First-principles data

According to GW (G0W0@r²SCAN), Sn5CdS6 (C2/m) has a calculated min. direct gap of 0.613 eV.
At the HSE06 level, rhombohedral V2O3 (-2% biaxial strain in the (10-10) plane) (remark: doubtful) shows an E_strain of 8.682 meV per atom and an average in-plane stress (tensile positive) of -6.758 GPa.
At the rVV10 level, Hf5InN4 (Pm) shows an avg. distance from In to its 3 NNs of 2.749 Å and an avg. distance from Hf to its 3 NNs of 2.274 Å.
At the r2SCAN level, NaMgCuF6 (P312) (remark: doubtful) shows a conduction-band effective mass of 5.98 m₀.
At the HSE06 level, Nb3Mo4Cu (I4/mmm) shows an incompressibility of 220 GPa.
At the PBEsol level, B6Sb5P (P31m) shows a lowest optical-branch frequency at the BZ center (negative for an imaginary mode) of 97.61 cm-1.
According to PBEsol, MnSiO3 (R-3) (on the lattice of MnGeO3) has a total magnetic moment per atom of 0.00 μ_B/atom.
At the r2SCAN level, Ga5B3N6As2 (P3m1) shows an electronic DOS in a window of about ±0.4 eV centered on the Fermi energy of 0.064 states/eV per atom, a second-order elastic constant C11 of 194.0 GPa, a second-order elastic constant C12 of 179.3 GPa, a second-order elastic constant C13 of 13.02 GPa, a second-order elastic constant C33 of 96.23 GPa and a second-order elastic constant C44 of -8.86 GPa.
When ScOF (P21/c) is measured, the volume is 11.46 Å³/atom (diffraction). At the PBEsol level, ScOF (F-43m) shows a mean atomic volume of 10.6 Å^3/atom.
At the LDA level, Sc6AlGaSi4 (C2/m) shows an electronic DOS in a window of about ±0.4 eV centered on the Fermi energy of 0.578 states/eV per atom.
At the CHGNet 0.3.0+D3(BJ) (machine-learned potential) level, K2Ba2BiSb (P-4m2) (-0.75% biaxial strain in the (100) plane) shows an E_strain of 0.166 meV per atom and an average in-plane stress (tensile positive) of -0.088 GPa.
According to AM05, Mn2CdGe (I4mm) has an electronic DOS in a window of about ±0.2 eV centered on the Fermi energy of 0.594 states/eV per atom and an average band velocity magnitude at E_F of 2.240 10⁵ m/s.
According to HSE06, half-Heusler NbRuSb (F-43m) has a calculated min. direct gap of 2.348 eV.
At the LDA level, In6BiSb2Te2Se (C2/m) (remark: doubtful: it includes the strain energy of another functional's geometry) shows an enthalpy of formation of -0.17 eV atom⁻¹.
According to HSE12+SOC, CaAg2GeSi (I4mm) has a calculated band gap of 0.00 eV.
At the PET-OMat-S (machine-learned potential) level, In3P2Sb (I-4m2) shows an incompressibility of 48 GPa.
When SiO2 (quartz, P3121) is measured, the refractive index is 1.55 (average index). When SiO2 (α-quartz, P3121) is measured, the electronic permittivity is 2.4. At the PBEsol level, SiO2 (Pbca) shows a lowest optical-branch frequency at the BZ center (negative for an imaginary mode) of 204.3 cm-1, an orientationally averaged electronic relative permittivity ε_r,∞ of 3.428 and a long-wavelength index of refraction (isotropic average) of 1.851.
According to PET-OMat-S (machine-learned potential), ordered Nb0.5Ta0.5B (Pmc21) has an incompressibility of 271 GPa.
At the rVV10 level, ordered In0.5Ga0.5Te (P3m1) (+1.2% biaxial strain in the (0001) plane) shows a mean atomic volume of 34.8 Å^3/atom.
At the LDA level, K2MoF5 (P4/mmm) (remark: not the ground state) shows a total magnetic moment per atom of 0.38 μ_B/atom.
At the PET-OMat-S (machine-learned potential) level, CGeSi3 (R3m) shows a modulus of rigidity (Hill average) of 57.20 GPa, a polycrystalline Young's modulus (Hill) of 143.6 GPa, a second-order elastic constant C11 of 155.9 GPa, a second-order elastic constant C12 of 48.99 GPa, a second-order elastic constant C13 of 61.59 GPa and a second-order elastic constant C33 of 245.0 GPa.
At the HISS level, Ag2Cu (I4/mmm) shows an electronic DOS in a window of about ±0.2 eV centered on the Fermi energy of 0.218 states/eV per atom and an average band velocity magnitude at E_F of 13.29 10⁵ m/s.
At the PBEsol level, Cs2SeCl4Br2 (I4/mmm) (+1.5% biaxial strain in the (001) plane) shows a calculated min. direct gap of 2.466 eV.
According to r2SCAN, GaBr2I (P63/mmc) has a mean atomic volume of 40.9 Å^3/atom.